First-principles data

formula; symmetry; case; method; remark; result; expt.
ordered Sn0.25Ge0.25Si0.5O2; Pm; +1% biaxial strain parallel to (010); DFT-LDA; -; calculated smallest direct gap 2.488 eV; -
BiIn3PAs3; Amm2; -; PET-MAD-S 1.6 (machine-learned potential); -; "GH 6.22 GPa; Young's modulus (Voigt–Reuss–Hill average) 17.94 GPa; Poisson's ratio (Voigt–Reuss–Hill average) 0.442; aggregate compressional wave velocity VP 3.259 km s⁻¹; polycrystalline transverse sound velocity 1.050 km s⁻¹; Debye temperature derived from elastic moduli 114.8 K"; -
alpha-MgCl2; R-3m; +1.2% biaxial strain parallel to (0001); PBE+D3(BJ); -; "a 3.660 Å; c lattice constant 17.44 Å; mass density 2.344 g/cm³; mean nearest-neighbor separation 2.513 Å; shortest Mg nearest-neighbour distance 2.513 Å; longest center-to-vertex distance in the Mg coordination polyhedron 2.513 Å"; "unstrained MgCl2 (chloromagnesite, R-3m): a = 3.632, c = 17.795 Å (298 K, X-ray diffraction); unstrained MgCl2 (rhombohedral, R-3m): density 2.32 g/cm³"
Li2TaNbO6; R3; +1.2% uniaxial strain along [0001]; DFT-LDA; -; atomic volume 10.3 A^3/atom; -
BiSbSe3; -; free-standing 2D crystal, in-plane εxx = εyy = +2.4%; GGA-PBE; -; E_vac − E_CBM 5.40 eV; -
ZnAl2SnO6 (zinc aluminum tin oxide); P-3m1; -; MACE-MPA-0+D3(BJ) (machine-learned potential); -; c44 51.85 GPa; -
intermetallic RuRhCo2; Cm; -; GGA-PBE; -; atomic volume 12.4 A^3/atom; -
TiSn3S8 (titanium tin sulfide); R-3m; -; GGA-PBE; -; "a 7.462 Å; c lattice constant 17.55 Å; mass density 3.888 g/cm³; mean nearest-neighbor separation 2.526 Å"; -
ordered In0.75Ga0.25P; Pmm2; +3% biaxial strain in (001), no Poisson relaxation; GGA-PBEsol; -; CBM effective mass 0.04 m_0; -
Ba2LaRuO6; R-3; -; r²SCAN; -; "maximum local spin moment 2.099 μ_B; ΔE relative to P-1 0.07 meV/atom"; Ba2LaRuO6 (P-1): ordered moment 1.96 μB (powder, for Ru, neutron diffraction)
intermetallic TiTa; Cmmm; -; GGA-PBEsol; -; "mass density 11.14 g/cm³; mean nearest-neighbor separation 2.807 Å; a 3.230 Å; lattice constant b 4.592 Å; c lattice constant 4.597 Å; shortest Ti nearest-neighbor distance 2.807 Å"; -
In4P2AsSb; Cm; -; MACE-MPA-0 (machine-learned potential); -; "GH 21.08 GPa; Young's modulus (Voigt–Reuss–Hill average) 55.93 GPa"; -
intermetallic TiMo2Ni9; R3m; -; PET-OMat-S (machine-learned potential); -; "GH 80.12 GPa; Young's modulus (Voigt–Reuss–Hill average) 213.1 GPa; c11 335.7 GPa; c12 164.0 GPa; c13 135.7 GPa; c33 335.7 GPa"; -
ordered BaTi0.5Zr0.5O3; P4/mmm; uniaxial strain ∥ [100]: +2%, transverse dimensions constant; LAK; -; direction-averaged hole mass mh (harmonic mean) 1.405 m_0; -
CsCl-type TaW; -; -; GGA-PBE; -; "electronic density of states near the Fermi level (within about 0.2 eV) 0.731 states/eV per atom; ⟨vF⟩ 6.771 10⁵ m/s; GH 71.60 GPa; Young's modulus (Voigt–Reuss–Hill average) 195.9 GPa; c11 358.3 GPa; c12 191.7 GPa"; -
PbSb2O6-type SrSb2O6; -; +3% biaxial strain parallel to (0001); GGA-PBE; -; atomic volume 15.6 A^3/atom; unstrained SrSb2O6 (P-31m): volume 14.35 Å³/atom (294 K, diffraction)
ordered Na0.5Li0.5MnO2; P2; -3% uniaxial deformation along [001]; GGA-PBEsol; -; "a 2.827 Å; lattice constant b 5.872 Å; c lattice constant 4.715 Å; mass density 4.324 g/cm³; mean nearest-neighbor separation 1.966 Å; shortest O nearest-neighbour distance 1.870 Å"; -
ordered Si0.5Ge0.5; Ama2; +2% uniaxial deformation along [010]; GFN1-xTB (tight binding); without LO-TO splitting; highest optical phonon frequency at Γ 421 cm⁻¹; Si0.5Ge0.5 (diamond-type random alloy, Fd-3m): highest zone-centre phonon 490 cm⁻¹ (film, 300 K, Raman scattering)
Li14Fe2O9 (lithium iron oxide); P1; -; PBE+U; -; formation energy per atom -1.97 eV per atom; -
LiCuTi4S8 (lithium copper titanium sulfide); F-43m; +1% uniaxial deformation along [111]; GGA-PBE; -; "a 10.09 Å; mass density 3.350 g/cm³; mean nearest-neighbor separation 2.339 Å; shortest Cu nearest-neighbour distance 2.274 Å; longest center-to-vertex distance in the Cu coordination polyhedron 2.279 Å; average transverse strain -0.305 %"; -
RbAgO (rubidium silver oxide); I4/mmm; -1.5% biaxial strain in (100), no Poisson relaxation; GLLB-SC; -; CBM effective mass 0.63 m_0; -
SnZnO2; P4mm; at 1.5 GPa; HSEsol; -; calculated Eg 1.91 eV; -
LiBiTi2O6 (lithium bismuth titanium oxide); P4/mmm; -; GGA-PBE; -; "mass density 5.764 g/cm³; mean nearest-neighbor separation 2.087 Å; a 3.873 Å; c lattice constant 7.829 Å; mean Ti-site bond distance (CN = 6) 1.950 Å"; -
anti-Ruddlesden–Popper Ba4As2O; I4/mmm; -; GGA-PBEsol; -; "a 5.152 Å; c lattice constant 17.13 Å; mass density 5.222 g/cm³; mean nearest-neighbor separation 2.889 Å; shortest O nearest-neighbour distance 2.576 Å; longest center-to-vertex distance in the O coordination polyhedron 2.576 Å"; a = 5.125 Å